Simulation summary

| formula | symmetry | case | method | volume [Å³/atom] | lab value |
|---|---|---|---|---|---|
| Pb<sub>3</sub>Si<sub>5</sub> | Pmm2, No. 25 | -2% biaxial strain in the (001) plane | GGA-PBE | 27.0 | - |
| Mo<sub>5</sub>W<sub>3</sub> | Cmm2, No. 35 | +1.2% uniaxial strain along [100] | PET-OMat-S (machine-learned potential) | 16.0 | - |
| wurtzite GaP | P63mc | -2.4% uniaxial strain along [0001] | GFN1-xTB (tight binding) | 22.2 | unstrained GaP (F-43m): volume = 20.24 Å³/atom (diffraction) |
| cesium copper trichloride | C222<sub>1</sub>, No. 20 | - | SevenNet-0 (machine-learned potential) | 28.9 | CsCuCl3 (P6122): volume = 26.94 Å³/atom (diffraction) |
| indium monotelluride | Pnnm, No. 58 | - | GGA-PBE | 33.7 | InTe (Fm-3m): volume = 29.22 Å³/atom (diffraction) |
| SrBaF<sub>4</sub> | P4/nmm, No. 129 | +1% biaxial strain in the (001) plane | LDA | 16.8 | - |
| hexagonal Gd2O3 | P-3m1 | -4.5% uniaxial strain along [1-100] | rigid-ion Morse (force field) | 15.1 | unstrained Gd2O3 (Ia-3): volume = 15.70 Å³/atom (diffraction) |
| PtCo<sub>3</sub>Si<sub>4</sub> | R3, No. 146 | - | GGA-PBE | 11.8 | - |
| ZnCd<sub>4</sub>Te<sub>5</sub> | Imm2, No. 44 | - | PBE+D3 | 33.7 | - |
| SiO2 | P6422 | -0.8% biaxial strain in the (0001) plane | non-SCC DFTB (tight binding) | 12.9 | unstrained SiO2 (P6222): volume = 13.23 Å³/atom (diffraction) |
| lead zirconate | P4mm, No. 99 | - | r²SCAN | 14.6 | PbZrO3 (Pbam): volume = 14.27 Å³/atom (100 K, diffraction) |
| α-cadmium sulfate | - | -1.5% biaxial strain in the (001) plane | PET-OMAD-S (machine-learned potential) | 12.2 | unstrained CdSO4 (Pmn21): volume = 12.12 Å³/atom (diffraction) |